At the DD-r2SCANH level, C9H7N5 in P-1 (at 4.5 GPa) shows a calculated bandgap of 5.70 eV. At the hybrid DFT (HSE06) level, POF in P4₁2₁2, no. 92 shows a calculated bandgap of 3.72 eV. At the HISS level, intermetallic ZrPd₅Ga in P4/mmm, no. 123 (under uniaxial strain of +1% in the [001] direction) shows a calculated bandgap of 0.00 eV. At the HSE06+D3(BJ) level, Mo₃TiS₆Te₂ in P3m1, no. 156 (using the ZrMo₃S₆Te₂ cell parameters) shows a calculated bandgap of 0.00 eV. According to DFT (r2SCAN), L12 InNi₃ (sheared by +5.4% between the [110] and [001] axes) has a calculated bandgap of 0.00 eV. Measurements on unstrained InNi3 (P63/mmc) find a band gap of 0 eV (a metal, no gap). At the WC level, Bi₂AsSeCl in I4̄m2, no. 119 shows a calculated bandgap of 0.00 eV. According to LAK, delta-TiH2 in Fm-3m (+2% uniaxial strain along [110], other dimensions held) has a calculated bandgap of 0.00 eV. When unstrained TiH2 (Fm-3m) is measured, the band gap is 0 eV (metallic, no gap). At the M11-L level, GaAl₃P₄S₁₂Se₄ in P1, no. 1 shows a calculated bandgap of 2.33 eV. At the HSEsol level, Al₃SbAs₂ in P3̄m1, no. 164 shows a calculated bandgap of 0.00 eV. According to DFT-PBEsol, Fe₃Sr₂O₃S₂ in Pbam, no. 55 has a calculated bandgap of 0.00 eV. At the hybrid DFT (HSE06) level, MgCaSrPAs in Cmc2₁, no. 36 (ε_biax = +1.2% in the (100) plane) shows a calculated bandgap of 1.96 eV. At the PBE0-1/3 level, NaBe4As3 in P4/mmm shows a calculated bandgap of 1.89 eV. At the hybrid DFT (HSE06) level, lutetium tantalate (LuTaO₄) in Cmc2₁, no. 36 (using the LaTaO₄ cell parameters) shows a calculated bandgap of 4.91 eV. At the hybrid DFT (HSE06) level, Sc₄Te₃S₄ in C2/m, no. 12 (using the Y₄Te₃S₄ cell parameters) (remark: doubtful: a control may not isolate what it is meant to, or may not be quite as described) shows a calculated bandgap of 1.32 eV. According to DD-RSH-CAM, C₁₂H₁₀Br₂ZnN₂O₄ in P1̄, no. 2 has a calculated bandgap of 4.96 eV. At the HSE03 level, the titanium tantalum carbide Ti₂TaC in P6₃/mmc, no. 194 (under an applied pressure of 15 GPa) shows a calculated bandgap of 0.00 eV. According to hybrid DFT (HSE06), the sodium strontium beryllium fluoride Na₂SrBe₂F₈ in R3̄m, no. 166 (sheared by +1.2% between the [112̄0] and [11̄00] axes) has a calculated bandgap of 9.40 eV. At the hybrid DFT (HSE06) level, intermetallic LiNbRhGa in F4̄3m, no. 216 shows a calculated bandgap of 0.97 eV. At the DFT-PBEsol level, the yttrium gallium selenide Y₂Ga₂Se in R3̄m, no. 166 (ε_biax = +1.5% in the (0001) plane) shows a calculated bandgap of 0.00 eV. At the DFT (r2SCAN) level, intermetallic Lu₃Ru₂Zn₄ in C2/m, no. 12 (using the La₃Ru₂Zn₄ cell parameters) shows a calculated bandgap of 0.00 eV. According to DFT (r2SCAN), HfTa4C3N in Cm has a calculated bandgap of 0.00 eV. At the MS-B86bl level, Pb₇SnSe₄Te₄ in Pm, no. 6 shows a calculated bandgap of 0.40 eV. According to DFT (r2SCAN), FePdS2 in P-6m2 (on the lattice of VPdS2) has a calculated bandgap of 0.00 eV. According to DFT-PBEsol, InNbO4 in Cc has a calculated bandgap of 2.75 eV.